First-principles data

K$_{2}$GeF$_{2}$Cl$_{4}$ (space group I4/mmm) / DFT-r2SCAN / lowest zone-centre optic mode frequency (negative when imaginary): -49.34 1/cm / mean clamped-ion dielectric constant: 2.471 / orientationally averaged refractive index in the long-wavelength limit: 1.572 / birefringence Δn (n$_{e}$ − n$_{o}$): -0.104
Cu$_{3}$AsS$_{4}$ (space group P$\bar{4}$3m), +3% equibiaxial strain in (111) / DFT-HSE06 / V/N: 19.2 Å³/atom; vs experiment: unstrained Cu3AsS4 (Pmn21): volume = 18.37 Å³/atom (diffraction)
CuAu-ordered CuAlSe2 (space group P-4m2), +0.8% uniaxial strain along [110] / rVV10 / energy relative to the unstrained structure: 0.097 meV per atom / σ$_{uniaxial}$ (tensile > 0): 0.179 GPa
YInSc$_{2}$Te$_{2}$ (space group P4mm), +1.6% equibiaxial strain in (001) / PET-OMat-S (machine-learned potential) / energy relative to the unstrained structure: 4.291 meV per atom / average in-plane stress (tensile positive): 1.534 GPa
SrZn$_{2}$O$_{3}$ (space group Immm) / AM05 (remark: doubtful: it includes the strain energy of another functional's geometry) / formation energy from the elements: -1.78 eV per atom
Ti$_{2}$VSi$_{2}$ (space group P4/mbm) / DFT (LDA) / formation energy from the elements: -0.77 eV per atom
palladium tetrachloride (space group I4$_{1}$md) / DFT-r2SCAN / average DOS within approximately ±0.4 eV of the Fermi level: 0.707 states/eV per atom / largest normal-mode wavenumber at the simulation cell's Brillouin-zone center: 357.0 1/cm
CrAl2ScN (space group P4/mmm), on the lattice of CrFe2ScN / DFT-HSE06 / average DOS within approximately ±0.4 eV of the Fermi level: 0.353 states/eV per atom / spin polarisation near the Fermi level: 8.60 % / max. atomic spin moment m$_{s}$: 3.049 Bohr magnetons
ZrNbN$_{2}$ (space group P4/mmm) / WC / average DOS within approximately ±0.2 eV of the Fermi level: 0.451 states/eV per atom / ⟨v$_{F}$⟩: 8.290 10⁵ m/s
Zr4AlB7 (space group P-6m2) / PET-OMAD-S (machine-learned potential) / V/N: 11.0 Å³/atom
Zn$_{6}$Se$_{5}$O (space group Pm) / DFT-HSE06 / computed direct gap E$_{g}$,dir: 1.172 eV / hole effective mass (harmonic mean over directions): 0.348 m_0
Sr2CuO4 (space group I4/mmm), at 8 GPa / r²SCAN+D3(BJ) / V/N: 12.1 Å³/atom
As2Se3 (space group P-3m1), +2.4% biaxial strain in the (0001) plane / rVV10 / lowest zone-centre optic mode frequency (negative when imaginary): -47.07 1/cm
La$_{2}$P (space group I4$_{1}$/amd) / DFT-r2SCAN / average DOS within approximately ±0.2 eV of the Fermi level: 1.181 states/eV per atom / isotropically averaged Drude plasma energy: 3.223 eV / Drude ħω_p (ab-plane component): 3.229 eV / ħω_p,c: 3.212 eV / (ρλ)_avg over directions: 17.89 10⁻¹⁶ Ω m² / ρλ figure of merit for basal-plane transport: 16.54 10⁻¹⁶ Ω m²
ordered Ba$_{0.5}$Sr$_{0.5}$Te (space group P4/mmm), under uniaxial strain of -1% in the [001] direction / DFT-r2SCAN / V/N: 40.8 Å³/atom
Ti$_{2}$PtAuIn$_{2}$ (space group P$\bar{6}$m2) / DFT-PBEsol / bulk resistivity at room temperature: 33.3 uOhm cm
CoPd$_{5}$ (space group Cmmm) / DFT-HSE06 / V/N: 14.7 Å³/atom
8H-SiC (space group P63mc), +3% uniaxial strain along [0001] / PET-MAD-S 1.6 (machine-learned potential) / V/N: 10.6 Å³/atom; vs experiment: unstrained SiC (8-layer polytype, P63mc): volume = 10.34 Å³/atom (diffraction)
LaN$_{2}$ (space group C2/c) / DFT-HSE06 / incompressibility: 100 GPa
W$_{3}$Hg (space group Pm$\bar{3}$n) / DFT-HSE06 / average DOS within approximately ±0.2 eV of the Fermi level: 0.210 states/eV per atom
BaHg2 (space group Imma) / DFT-PBEsol / mass per unit volume: 10.06 g/cm^3 / nearest-neighbor distance averaged over all atoms: 3.142 Å / unit cell dimension a: 5.132 Å / length of lattice vector b: 7.914 Å / lattice parameter c: 8.756 Å / average of the 4 shortest interatomic distances from the Hg site: 3.029 Å
RbBrF2 (space group P63/mmc) / DFT-r2SCAN / hole effective mass (harmonic mean over directions): 2.865 m_0
ordered VTa$_{0.5}$Nb$_{0.5}$C$_{2}$ (space group P2/m) / DFT-PBEsol / formation energy from the elements: -0.56 eV per atom
Ba$_{2}$RuInO$_{6}$ (space group Fm$\bar{3}$m) / DFT-PBEsol (remark: not the ground state) / lowest zone-centre optic mode frequency (negative when imaginary): -44.17 1/cm
MnNi$_{2}$Al$_{3}$ (space group P4/mmm) / DFT (LDA) / average DOS within approximately ±0.2 eV of the Fermi level: 0.468 states/eV per atom / spin polarisation near the Fermi level: -16.94 % / max. atomic spin moment m$_{s}$: 1.910 Bohr magnetons
LiS$_{8}$ (space group P$\bar{1}$) / r²SCAN+D3(BJ) / average DOS within approximately ±0.2 eV of the Fermi level: 0.227 states/eV per atom
ordered Mg$_{0.5}$Zn$_{1.5}$SiS$_{4}$ (space group R$\bar{3}$m) / PET-OMat-S (machine-learned potential) / formation energy from the elements: -0.62 eV per atom
CuPS (space group Pmn2$_{1}$) / MACE-MPA-0 (machine-learned potential) / lowest zone-centre optic mode frequency (negative when imaginary): 83.78 1/cm
Pt$_{3}$Rh (space group Pm$\bar{3}$m), under 4 GPa pressure / DFT-PBEsol (remark: without LO-TO splitting) / maximum zone-center phonon frequency (no LO-TO splitting): 218 1/cm
GaB$_{3}$N$_{2}$P$_{2}$ (space group Imm2) / HSE06+D3(BJ) / computed VBM–CBM gap: 1.83 eV
L1₁-ordered PtCu, under 6 GPa pressure / MEAM (force field) / lowest zone-centre optic mode frequency (negative when imaginary): 105.0 1/cm
MgSnAs$_{2}$ (space group Pna2$_{1}$) / PET-MAD-S 1.6 (machine-learned potential) / formation energy from the elements: -0.40 eV per atom